Calculations on the (112̄0) facet of ordered Cd₀.₅Zn₀.₅S [P3m1] (5.9 Å film) with rev-vdW-DF2 yield a CBM depth below vacuum of 4.1 eV. With DFT-LDA, we obtain for the (001) facet of anti-PbCl2-type Cs₂Se (16.0 Å film) a CBM depth below vacuum of 1.5 eV. Calculations on a sheet of Hf2Zr3S10 [C2/m] (1 layer) with r2SCAN meta-GGA yield a CBM depth below vacuum of 5.2 eV. With PBE+D3(BJ), we obtain for a sheet of InSe [R3m] (3 layers) a CBM depth below vacuum of 4.6 eV. As measured, InSe (layered, R3m) has an electron affinity of 4.45 eV (few layers). Calculations on a free-standing 2D crystal of ordered In₀.₅Ga₀.₅S₀.₅Se₀.₅ [R3m] (1 layer) with PBE+D3(BJ) (remark: doubtful) yield a CBM depth below vacuum of 4.5 eV. With PBE0@PBE, we obtain for the (010) facet of GeSi₂N₄ [P2₁/m] (7.4 Å film) a CBM depth below vacuum of 4.0 eV. With GGA-PBEsol, we obtain for the (112̄0) facet of wurtzite AlAs (10.0 Å film) a CBM depth below vacuum of 4.0 eV. As measured, AlAs (F-43m) has an electron affinity of 3.5 eV (approximate value). With HSE06@PBE, we obtain for the (010) facet of ordered Ge₀.₅Sn₀.₅O₂ [Cmmm] (10.0 Å film) a CBM depth below vacuum of 5.9 eV. With r2SCAN+D3(BJ), we obtain for a sheet of tetradymite-type Sb2SeTe2 [R-3m] (1 layer) a CBM depth below vacuum of 4.1 eV. With rev-vdW-DF2, we obtain for a free-standing 2D crystal of ScSb₂Se₄Br a CBM depth below vacuum of 4.5 eV. With r2SCAN+D3(BJ), we obtain for a free-standing 2D crystal of ordered Sn₀.₅Ge₀.₅SSe [Pm] (1 layer) (remark: doubtful) a CBM depth below vacuum of 5.7 eV. With DFT-LDA, we obtain for the (0001) surface of rhombohedral Bi [R-3m] (3.9 Å film) a CBM depth below vacuum of 4.4 eV.